Calculated properties

We ran r2SCAN meta-GGA on NbInP$_2$O$_8$ [C2/m] (remark: doubtful) and found that its average electron effective mass is 1.32 m_0.
When Al$_3$Ga$_5$PSb$_7$ [Pmm2] is calculated with PET-OMAD-S (machine-learned potential), the θ$_D$ from elastic constants is 260.4 K.
When SnZn$_8$Sr$_4$GeSi$_6$ [I-42m] is calculated with SevenNet-l3i5 (machine-learned potential), the volume per atom is 20.2 Å^3/atom.
When Ga$_4$CuIr$_3$La$_2$ [P-4m2] (-1% biaxial strain in the (110) plane) is calculated with optPBE-vdW, the DOS within ~0.2 eV of E$_F$ is 0.715 states/eV per atom.
We ran SCAN+rVV10 on GaAsS4 [I-4] (remark: doubtful) and found that its hole eff. mass (directional harmonic avg.) is 0.888 m_0.
When TiC [P6$_3$/mmc] is calculated with DFT (PBEsol), the volume per atom is 10.5 Å^3/atom. Experimentally, TiC (Fm-3m) has a volume of 10.13 Å³/atom (diffraction).
We ran HSE06 hybrid DFT on Al$_8$Mo [I4/mmm] (remark: without LO-TO splitting) and found that its maximum zone-center phonon frequency (no LO-TO splitting) is 341 1/cm.
We ran r2SCAN meta-GGA on CuAl3 [P63/mmc] (on the lattice of RhAl3) and found that its optical reflectance for 589 nm light is 85.67 %, its index of refraction n for 589 nm light is 1.514, its imaginary refractive index (589 nm) is 5.995, its index of refraction n for 193 nm light is 0.592 and its imaginary refractive index (193 nm) is 2.144.
We ran HSE06+D3(BJ) on C8H6Se2 [P21/c] and found that its calculated direct gap E$_g$,dir is 3.302 eV.
When Ga$_2$TeSe [P-3m1] (P-3m1 order with 0% unlike pairs) is calculated with rev-vdW-DF2, the ΔE vs. P63mc order is 0.391 meV/atom.
We ran PET-OMat-S (machine-learned potential) on Y$_8$C$_2$BiPb$_3$ [Amm2] (remark: without LO-TO splitting) and found that its maximum zone-center phonon frequency (no LO-TO splitting) is 515 1/cm.
We ran PET-OMat-S (machine-learned potential) on Al$_2$In$_3$As$_3$Sb$_2$ [Imm2] and found that its volume per atom is 29.7 Å^3/atom.
We ran mBEEF on Pd6S [R-3m] and found that its volume per atom is 14.8 Å^3/atom.
When B$_{13}$P$_2$ [R-3m] is calculated with r²SCAN-L, the DOS within ~0.4 eV of E$_F$ is 0.209 states/eV per atom.
We ran MS0 on Si2N2O [Cmc21] and found that its E$_{form}$ is -1.73 eV atom⁻¹. In the lab, it shows a formation enthalpy of -1.917 eV/atom (sinoite, 298.15 K).
We ran HSE06 hybrid DFT on IrFeYSi$_2$ [I-4m2] (-2% biaxial strain in the (001) plane) and found that its calculated energy gap is 0.00 eV.